{"formula": "B2 NiGa(221) surface", "sg": "Pm-3m", "case": "no spin", "xc": "DFT-LDA", "surface energy per unit area [J m-2]": 1.62}
{"formula": "AgCuHgSnSe4", "sg": "I-4", "xc": "r2SCAN meta-GGA", "E_form of the lowest-energy stoichiometric antisite pair [eV]": -0.04}
{"formula": "CeNiZn(21-31) surface", "sg": "P-62m", "xc": "r2SCAN meta-GGA", "surface energy per unit area [J m-2]": 1.23}
{"formula": "KLiTe", "sg": "P4/nmm", "xc": "HSE06 hybrid DFT", "calculated electronic band gap [eV]": 3.37}
{"formula": "Zn4Te3S", "sg": "Pmm2", "xc": "r²SCAN+rVV10, without spin-orbit coupling, over all directions", "conduction-band effective mass [m₀]": 0.16}
{"formula": "In2SeS", "sg": "Pmn21", "xc": "r²SCAN+rVV10", "V/N [Å³ per atom]": 25.1}
{"formula": "OsZn15Sn16As24N8(021) surface", "sg": "P1", "xc": "r2SCAN meta-GGA", "remark": "perhaps lowered by a distortion", "surface energy per unit area [J m-2]": 0.69}
{"formula": "CaSm16Zn7Sb32", "sg": "I-42m", "case": "no spin", "xc": "r²SCAN+rVV10", "V/N [Å³ per atom]": 27.3}
{"formula": "Sn2O3", "sg": "R-3", "case": "substitutional Nb impurity at the Sn site (Nb_Sn)", "xc": "the study of a defect in HSE06 (with r²SCAN+rVV10's lattice and size correction)", "donor level below the CBM (HSE06) [eV]": 1.58, "HSE06 acceptor ionisation energy of the defect, measured from the top of the valence band [eV]": 2.82, "min(ET − EV, EC − ET) for the deepest defect level in HSE06 [eV]": 1.58}
{"formula": "SrZnO2", "sg": "Pnma", "xc": "the study of doping limits (r²SCAN, against HSE06's band edges)", "n-type doping limit (E_CBM − EF) [eV]": 0.132, "lowest Fermi level attainable by p-type doping, referenced to the VBM [eV]": 0.34}
{"formula": "Mg2TaN3", "sg": "Cmc21", "xc": "r2SCAN meta-GGA", "hole polaron level above the VBM [eV]": 0.59, "self-trapping energy for holes [eV]": 0.09}
{"formula": "MgB7", "sg": "Imma", "xc": "HSE06 hybrid DFT", "V/N [Å³ per atom]": 7.8, "experimental value": "volume = 7.95 Å³/atom (293 K, diffraction)"}
{"formula": "CaAg10Al2", "sg": "Fmmm", "xc": "r2SCAN meta-GGA", "total magnetic moment per atom [μ_B/atom]": 0.00}
{"formula": "alpha-NaFeO2-type SrHfN2", "xc": "r2SCAN meta-GGA", "bulk modulus K [GPa]": 168}
{"formula": "Gd(SH)S", "sg": "P21/c", "xc": "r²SCAN+rVV10", "largest atomic magnetic moment [μB]": 6.98, "saturation magnetization [T]": 0.00, "ferromagnetic stabilization energy relative to the lowest competing magnetic order [meV per magnetic atom]": -2}
{"formula": "Sr2Ta2O7", "sg": "Cmcm", "xc": "r2SCAN meta-GGA", "total magnetic moment per atom [μ_B/atom]": 0.00}